Simulation summary

PBEsol run on SnSi2Ge3 (space group Cmc21, #36) finished: Hill-averaged shear modulus GH = 46.73 GPa, E_Hill = 114.9 GPa, highest phonon frequency at q = 0 for the cell used in the calculation = 399.3 cm-1, energy relative to the composition-weighted average of SiGe and SnGe in their P63mc forms = 6.89 meV per atom, Poisson's ratio νH in the Hill approximation = 0.229, estimated Vickers hardness (empirical correlation) = 7.056 GPa
revTPSS run on Th2SiGeO8 (space group I-4m2, #119) finished: energy relative to the composition-weighted average of ThGeO4 and ThSiO4 in their I41/amd forms = 4.857 meV per atom
r²SCAN+rVV10 run on γ-indium monoselenide (space group R3m, #160), Ge replacing In (site 1 of 2), site fraction 1/14 finished: substitutional energy = 1.8 eV
PBE+D3(BJ) run on CdI2-type tin diselenide finished: volume = 26 Å³ per atom; vs experimental value: volume = 25.64 Å³/atom (diffraction)
PET-MAD-S 1.6 (machine-learned potential) run on delta-MoN (space group P63mc), neutral H interstitial, 32-atom cell, N-rich finished: E_f = 2.1 eV
PBEsol run on (11-20)-oriented SiTiN2 surface (space group R-3m, #166), t_film = 6.9 Å finished: near-Fermi-level density of states (DOS, window half-width ≈ 0.2 eV) = 0.376 states/eV per atom
PBE run on TaAlPb2O6 (space group P4/mmm, #123), Ru replacing Ta, site fraction 1/4 (remark: doubtful) finished: total magnetic moment per cell = 3.002 Bohr magnetons, maximum spin magnetic moment on a single atom = 1.771 Bohr magnetons
PBEsol run on (110)-oriented zinc-blende mercury telluride surface, t_film = 13.8 Å finished: average nearest-neighbor distance = 2.772 Å, film thickness (nucleus to nucleus) = 11.99 Å, separation of the closest pair of atoms = 2.755 Å
PET-OMAD-S (machine-learned potential) run on VTa2C3 (space group I4/mmm, #139), neutral C monovacancy (next to 5 Ta and 1 V), supercell size: 30 atoms, reference: pure elements finished: E_f = 0.4 eV
SevenNet-l3i5 (machine-learned potential) run on Li4Ge4TaNb3O20 (space group Pm, #6) finished: volume = 13 Å³ per atom
r²SCAN+D3(BJ) run on brucite-type H2ZnO2, two-dimensional structure, 2-layer finished: conduction band minimum below the vacuum level = 1.0 eV
PBEsol run on (11-20)-oriented Bi3Pd2Pt surface (space group R-3c, #167), t_film = 7.4 Å finished: electron work function = 4.3 eV
optB86b-vdW run on SnSi (space group I-4m2) (remark: doubtful: it includes the strain energy of another functional's geometry) finished: formation energy = 0.2 eV/atom
PET-OMAD-S (machine-learned potential) run on SnBa2Ge5 (space group Amm2, #38) finished: volume = 26 Å³ per atom
PET-OMat-S (machine-learned potential) run on SnFe2Si (space group P-6m2, #187) finished: Hill-averaged shear modulus GH = 62.41 GPa, E_Hill = 161.7 GPa, C11 = 235.0 GPa, C12 = 114.5 GPa, C13 = 57.42 GPa, C33 = 257.1 GPa
PBE run on In5P3As2 (space group Cm, #8) (remark: doubtful: it includes the strain energy of another functional's geometry) finished: formation energy = -0.2 eV/atom